Calculated properties

| compound | symmetry | case | experimental value | functional | remark | result |
|---|---|---|---|---|---|---|
| Rh4Ni2AlIn5 | I4/mmm | - | - | DFT-r2SCAN | - | calculated bandgap 0.0 eV |
| trigonal SrLaAu2P2 | P-3m1 | - | - | PET-MAD-S 1.6 (machine-learned potential) | - | C44 35.17 GPa; Poisson's ratio (Hill) 0.294; isotropic aggregate V_P 3.670 km/s; polycrystalline transverse sound velocity 1.983 km/s; Debye temperature derived from elastic moduli 232.0 K |
| monoclinic Cu2B2S3Se | C2 | - | - | mBJ | - | hole effective mass (harmonic mean over directions) 0.848 m0 |
| CTiV | P3m1 | 1 + 1 superlattice | - | GFN1-xTB (tight binding) | - | highest zone-center phonon frequency of the computed cell 445.5 cm-1 |
| orthorhombic RaMg2TeS2 | Immm | - | - | HISS | - | calculated bandgap 2.5 eV |
| orthorhombic LuO3 | Cmcm | +1% biaxial strain in the (001) plane | - | DFT-PBEsol | without LO-TO splitting | maximum zone-center phonon frequency (no LO-TO splitting) 1169 cm-1 |
| tetragonal BaPt2Al2 | I4/mmm | - | - | AM05 | - | E_form -0.8 eV atom⁻¹ |
| orthorhombic InSbSe3 | Cmc21 | -3% uniaxial strain along [100] | - | r²SCAN+D3(BJ) | - | minimum optical phonon frequency ω_min at the Γ point (imaginary modes negative) 27.72 cm-1 |
| GaAl3N4 | P-4m2 | -1.2% biaxial strain in the (001) plane | Al0.75Ga0.25N (alloy, wurtzite, P63mc): band gap = 5.25 eV (film, 300 K, deep-UV photoluminescence) | sX-LDA | - | calculated bandgap 4.1 eV |
| hexagonal ScLuO3 | P-6m2 | - | - | DFT-r2SCAN | without LO-TO splitting | maximum zone-center phonon frequency (no LO-TO splitting) 707 cm-1 |
| monoclinic CaGe2P2 | C2/m | - | - | DFT (LDA) | - | atomic volume 20 Å³/atom |
| orthorhombic Ca4SeTe3 | Cmmm | +3% uniaxial strain along [010], other dimensions held | - | DFT-PBEsol | - | minimum optical phonon frequency ω_min at the Γ point (imaginary modes negative) 59.06 cm-1; mean clamped-ion dielectric constant 6.563; isotropically averaged refractive index n(λ → ∞) 2.562 |
| NbAg5 | P4/mmm | - | - | vdW-DF3-opt1 | - | DOS within ~0.2 eV of E_F 0.527 states/eV per atom |
| monoclinic K2BaSrI6 | C2/m | - | - | DFT-PBEsol | - | isotropic aggregate V_P 2.237 km/s; polycrystalline transverse sound velocity 1.123 km/s; Debye temperature derived from elastic moduli 106.1 K |
| cubic HfZrMo2 | Fm-3m | on the lattice of HfTaMo2 | - | SCAN | - | average Fermi velocity 4.810 10⁵ m/s |
| orthorhombic Al3GaC2O2 | Fmm2 | +1.6% uniaxial strain along [010] | - | HISS | - | atomic volume 11 Å³/atom |